Tb4Fe2O9 in P2_1/c | DFT (r2SCAN) (remark: 4f moments left out) | maximum magnetic moment on an individual atom: 3.58 μB | magnetic polarization J: 0.00 T | energy gain of the FM state over the most stable alternative spin configuration: -107 meV per magnetic atom
Rb4RuF6 in R-3c | DFT (r2SCAN) | theoretical density: 4.44 g cm⁻³ | formation energy ΔEcp relative to the most competing phases: 105 meV/atom | cohesive energy: 3.85 eV atom⁻¹
ScSiS3 in R-3 | DFT (r2SCAN) | modulus of rigidity: 17 GPa | Young modulus: 43 GPa
ZnAl2GeN4 in I-42m, temperature: 300 | Boltzmann equation in r2SCAN | κl,avg at T = 300 K (r²SCAN): 80.6 W/(m K) | minimum over directions of the lattice thermal conductivity κl at 300 K from r2SCAN Boltzmann transport: 75.83 W/(m K) | highest-to-lowest directional ratio of lattice thermal conductivity κl at 300 K obtained by solving the BTE with r2SCAN force constants: 1.09 | r2SCAN BTE mode-averaged phonon linewidth normalized by frequency at 300 K: 0.43 % | relative coherence contribution to the lattice thermal conductivity at 300 K (BTE, r2SCAN): 0.22 %
Be2Ge3O8 in Pmn2_1 | DFT (r2SCAN) | Debye sound velocity: 5.50 km/s | maximum sound velocity over all directions: 10.08 km/s | minimum acoustic velocity v_min over all propagation directions: 3.50 km/s | longitudinal acoustic impedance of the polycrystalline aggregate: 45.8 MRayl | Cahill–Watson–Pohl κL,min at T = 300 K: 1.67 W/(m K)
IrTe2 in P2/m | r2SCAN, from the optical spectrum | plasma frequency of the Drude term: 1.92 eV; vs observed: IrTe2 (P-3m1): plasma energy 4.84 eV (roughly, in the basal plane, at 300 K, by optical reflectance, on a single crystal)
TiO(SeO3) in P2_12_12_1 | DFT (r2SCAN) | high-frequency dielectric constant: 4.67
WRe6Ru in P-6m2 | DFT (r2SCAN) | theoretical density: 19.75 g cm⁻³ | formation energy ΔEcp relative to the most competing phases: 90 meV/atom | DOS at the Fermi level: 0.82 per eV per atom
KNb(BO3)2 in R-3 | DFT (r2SCAN) | atomic volume: 12.5 A^3/atom
Ca3Mn2P4 in C2/m | DFT (r2SCAN) | theoretical density: 3.17 g cm⁻³ | formation energy ΔEcp relative to the most competing phases: 27 meV/atom | cohesive energy: 4.01 eV atom⁻¹
PbCu3Ti2O7 in P6_3/mcm | DFT (r2SCAN) | maximum magnetic moment on an individual atom: 0.24 μB | magnetic polarization J: 0.07 T | energy gain of the FM state over the most stable alternative spin configuration: 12 meV per magnetic atom
Re14RuOs in P3m1 | DFT (r2SCAN) | formation energy per atom: -0.03 eV atom⁻¹
GeS in R-3m | r2SCAN+D4 | modulus of rigidity: 21 GPa | Young modulus: 52 GPa
NaYB8 in Cmmm, spin-orbit: if heavy | phonons alone in r2SCAN, at 300 K | phonon-limited electrical resistivity at 300 K: 28.62 μΩ·cm | r2SCAN electron mean free path at 300 K, including any spin-orbit correction: 12.4 nm
GeS2 in I-42d | hybrid DFT (HSE06) | atomic volume: 24.7 A^3/atom; vs observed: volume 22.88 Å³/atom (diffraction)
Y4Ni3ZrO14 in R-3m | r2SCAN+U | formation energy per atom: -2.62 eV atom⁻¹
Cs8AuTl6In5 in R-3c | r2SCAN+rVV10 | formation energy per atom: -0.23 eV atom⁻¹
YHfONS in P3m1 | DFT (r2SCAN) | theoretical density: 7.19 g cm⁻³ | formation energy ΔEcp relative to the most competing phases: 79 meV/atom | cohesive energy: 6.89 eV atom⁻¹
AuInSiTe4 in I-4 | DFT (r2SCAN) | theoretical density: 6.30 g cm⁻³ | formation energy ΔEcp relative to the most competing phases: 45 meV/atom | cohesive energy: 3.00 eV atom⁻¹
Nb8MoC9 in P-31m | DFT (r2SCAN) | modulus of rigidity: 207 GPa | Young modulus: 509 GPa
Ta2W3Si10 in I4/mmm | r2SCAN+rVV10, with independent particles | extinction coefficient k of the film at 365 nm: 2.43 | index of refraction of the film at 365 nm: 4.08
ZnBeS2 in I-42d, temperature: 300, grain: 20 | Boltzmann equation in r2SCAN | orientation-averaged phonon thermal conductivity at 300 K from r²SCAN Boltzmann transport calculations: 21.07 W/(m K) | minimum over directions of the lattice thermal conductivity κl at 300 K from r2SCAN Boltzmann transport: 20.96 W/(m K) | highest-to-lowest directional ratio of lattice thermal conductivity κl at 300 K obtained by solving the BTE with r2SCAN force constants: 1.01 | r2SCAN BTE mode-averaged phonon linewidth normalized by frequency at 300 K: 0.63 % | relative coherence contribution to the lattice thermal conductivity at 300 K (BTE, r2SCAN): 0.57 % | average lattice thermal conductivity at 300 K for a grain size of 20 nm (r2SCAN): 3.2 W/(m K)
Zn3Al in R-3m | DFT (r2SCAN) | net magnetic moment μ: 0.00 μ_B/atom
Mo3Re2C4(0001) slab in R3m | DFT (r2SCAN) | E_surf: 3.37 J m-2
La2CuSbS5 in Pnma | r2SCAN+rVV10 | wavenumber of the softest optical phonon: -9 cm-1 | highest zone-centre vibrational frequency including the LO shift: 338 cm-1
Nb2Ni in P4_2/mnm | DFT (r2SCAN) | net magnetic moment μ: 0.12 μ_B/atom
Cs2TiMo3O12 in C2 | DFT (r2SCAN) | net magnetic moment μ: 0.00 μ_B/atom
TiW5Re2 in R-3m | DFT (r2SCAN) | imaginary part of the interband dielectric function averaged over 800–2500 nm: 57.4 | ⟨σ_abs⟩/V over the 700–1350 nm band for a small sphere in H₂O: 4.3 μm² per μm³ | ⟨σ_abs⟩/V over the 400–700 nm band for a small sphere in H₂O: 10.3 μm² per μm³
Ba2CuMoO6 in I4/mmm | hybrid DFT (HSE06) | phonon mean free path at 50% cumulative lattice thermal conductivity at 300 K (BTE, HSE06): 11.4 nm | relative weight of the four-phonon channel in the scattering of phonons that carry heat, from HSE06-based Boltzmann transport at 300 K: 10.3 %
Y2ZrNb2B10 in P6mm | DFT (r2SCAN) | net magnetic moment μ: 0.00 μ_B/atom
PbBi2S4 in R-3m, wavelength: 800, thickness: 800, diameter: 10, bias: 2.8, gap: HSE06, bands: hse06 | a photodiode's simulation (drift-diffusion, with HSE06's gap and carriers and r2SCAN+rVV10's spectrum) | photodiode cut-off frequency: 19.08 GHz | QE at 800 nm: 99 % | product of 3 dB bandwidth and QE: 18.80 GHz | saturation current density J_sat: 15282.0 A/cm²
Ca2La3GeAs2N in Cmcm, (100) surface | DFT (r2SCAN) | E_surf: 0.87 J m-2